DFT results

r2SCAN+U predicts that CaVO3(001) in P-1, triclinic (outermost layer Ca, subsurface 3 O) has an energy of occupied surface states above the valence band maximum of 0.18 eV and an isotropic surface stress f (tensile positive) of 0.3 N/m.
r2SCAN with HSE06 band edges predicts that a Ti dopant on a Li site in ferroelectric LiTaO3 (growth conditions giving the lowest defect formation energy) has a ΔHf (EF = E_VBM + Eg/2) of -3.80 eV.
r2SCAN with HSE06 band edges gives interstitial Ca in Ca2Ta2O7 in C2/m (remark: further charges may be stable) a zero-phonon line energy E_ZPL for capture of a hole by the defect with charge +1 of 4.76 eV, a reorganisation energy λ for hole capture by a centre of charge +1 of 0.78 eV, an average phonon energy for hole capture in charge state +1 of 75 meV, a lower-bound estimate of the Huang–Rhys parameter S for hole trapping in charge state +1 of 10.4, a classical barrier height Eb for nonradiative h⁺ capture at q = +1 of 5.05 eV and a photoluminescence peak energy for radiative recombination of a valence-band hole with the defect in charge state +1 of 3.98 eV.
r²SCAN gives 6-MnP4(001) (outermost layer P, subsurface P and Mn, from the bulk band edges) a CBM depth below vacuum of 4.83 eV.
r2SCAN with HSE06 band edges gives a S dopant on a F site in Ba2WO3F4 in Cc, monoclinic (position 4a, x/a = 0.46, y/b = 0.17, z/c = 0.19) (remark: further charges may be stable) a luminescence band width at room temperature for capture of a hole by the defect with charge -1 of 0.69 eV.
r²SCAN predicts that B on Si's site next to interstitial Fe in diamond cubic Si in Fd-3m has an ε(+1/0) − Ev of -0.12 eV.
r2SCAN+U predicts that BiMnGeO5(001) in C2/c, monoclinic (outermost layer a half layer of Mn, subsurface O) has a surface energy of 0.90 J m-2.
r2SCAN+rVV10 predicts that BiSbBr6 in C2, monoclinic has a theoretical lowest direct bandgap including spin-orbit interaction of 1.97 eV.
HSE06 predicts that migration of the Mo interstitial in Y3Al5O12 in Ia-3d, cubic (garnet, q = +3, unpaired electrons: 3) has a barrier to long-range migration in three dimensions of 1.70 eV.
r²SCAN gives the (010) facet of spurrite Ca5Si2O8(CO3) (outermost layer a half layer of Ca4O2, subsurface CaO2, CaO4, O2C, SiO, Ca2Si2O2, SiO, O2C, CaO4, CaO2, Ca4O2 and CaO2) a theoretical band gap at the surface of 4.13 eV.
HSE06 predicts that a chemically disordered alloy of CuGa0.5Al0.5Te2 in I-42d, tetragonal has a theoretical band gap of 1.72 eV. As measured, CuAl0.5Ga0.5Te2 (alloy, I-42d) has a band gap of 1.45 eV (nanostructure).
r²SCAN predicts that a dilute solid solution of aluminum in L10 MnPd (remark: it replaces Mn; with a chemical potential of -0.74 eV for the replaced atom) has an impurity solution energy relative to its pure element of -1.10 eV.